Al4Ge3SiSe4 (Pm, No. 6) | r2SCAN+rVV10 | volume: 24.0 Å³ per atom
wurtzite MgO (P63mc, No. 186) | DFT (r2SCAN) | volume: 11.8 Å³ per atom [observed: MgO (Fm-3m): volume 9.34 Å³/atom (diffraction)]
MgTe (F-43m), type: NiAs | r2SCAN+rVV10 | relative energy of the NiAs-type form: 23 meV per atom
Ag2VCO2F6 (P-1), (001) surface | DFT (r2SCAN) | surface energy: 0.07 J/m²
ZrV2S5 (P4/mmm) | r2SCAN+rVV10 | volume: 17.2 Å³ per atom
Ba2La2NiAs4 (Fd-3m, No. 227) | DFT (r2SCAN) | formation energy: -1.27 eV per atom
AuVCl6 (P-1, No. 2) | r2SCAN+U+rVV10 | density: 3.79 g/cm³ | energy above competing phases: 16 meV/atom
(100)-oriented 3C-SiC surface (F-43m, No. 216) | r2SCAN+rVV10 (remark: may be polar) | surface energy: 3.79 J/m² [observed: SiC (hexagonal, P63mc): mean surface energy 3 J/m²]
Ca3As2 (R-3c, No. 167) | DFT (r2SCAN) | computed least direct gap: 1.71 eV
V2OSe2 (I4/mmm, No. 139) | DFT (r2SCAN) | net magnetic moment: 0.00 μB per atom
Fr4MnCl6 (R-3c, No. 167) | r2SCAN+U+rVV10 | formation energy: -2.07 eV per atom
Sr2YMn2FeO9 (P-3c1) | hybrid DFT (HSE06) | formation energy: -2.44 eV per atom
(11-21)-oriented Nb3Mn3ZnSi2 surface (P-6, No. 174) | DFT (r2SCAN) | surface energy: 2.19 J/m²
Zr3Nb2Sn2Ge (Ima2, No. 46) | DFT (r2SCAN) | formation energy: -0.57 eV per atom
MgFeAg2 (Cmcm, No. 63) | DFT (r2SCAN) | density: 7.50 g/cm³ | energy above competing phases: 68 meV/atom | cohesive energy: 3.08 eV/atom | states at Fermi level: 0.37 per eV per atom
Ni6AlSi (P4/mmm) | DFT (r2SCAN) | largest atomic moment: 0.26 μB | magnetisation: 0.17 T | size of the spin polarisation at Fermi level: 72 % | lead of parallel spins over the best other order: 12 meV per magnetic atom
BiOsO4 (P-1, No. 2) | hybrid DFT (HSE06) | computed least direct gap: 1.99 eV | density: 8.63 g/cm³ | energy above competing phases: 114 meV/atom
CuMgMnGaO4 (I-4, No. 82) | HSEsol (remark: the magnetic order is undecided) | largest atomic moment: 4.02 μB | magnetisation: 0.61 T | lead of parallel spins over the best other order: -1 meV per magnetic atom
HfMn7Co16Si8 (Fm-3m, No. 225) | DFT (r2SCAN) | volume: 11.2 Å³ per atom
HgBe3O4 (P21, No. 4) | r2SCAN+rVV10 | formation energy: -2.29 eV per atom
Ag2InSbO6 (P-1, No. 2) | r2SCAN+rVV10 | largest atomic moment: 0.25 μB | magnetisation: 0.00 T | lead of parallel spins over the best other order: -16 meV per magnetic atom
(111)-oriented Mg3VCoNi surface (F-43m, No. 216) | DFT (r2SCAN) | surface energy: 1.36 J/m²
Ta3C (P6322, No. 182) | DFT (r2SCAN) | formation energy: -0.38 eV per atom
YRhO3 (Pnma, No. 62) | hybrid DFT (HSE06) | computed band gap: 2.63 eV
(2-1-13)-oriented Cs2NaMo3O9F3 surface (R3, No. 146) | r2SCAN+rVV10 (remark: perhaps lowered by a distortion) | surface energy: 0.53 J/m²
Ta2VBi (P4/nmm) | r2SCAN+rVV10 | formation energy: 0.05 eV per atom
(10-11)-oriented Ti4Mo2Fe7 surface (R-3m, No. 166) | DFT (r2SCAN) | surface energy: 2.72 J/m²
Cr2GeC (R-3m, No. 166) | DFT (r2SCAN) | bulk modulus: 133 GPa [observed: Cr2GeC (MAX 211): bulk modulus 182 GPa (anvil cell compression)]
NiAu3 (P4/nmm) | DFT (r2SCAN) | formation energy: 0.04 eV per atom
Ga3Nb3Sb5O17 (P-1, No. 2), nonmagnetic calculation | r2SCAN+rVV10 | volume: 13.2 Å³ per atom
MoOBr2 (C2/m, No. 12) | r2SCAN+U+rVV10 | shear modulus: 25 GPa | Young's modulus: 61 GPa
Ta5Si6 (P4/mbm, No. 127) | DFT (r2SCAN) | computed band gap: 0.00 eV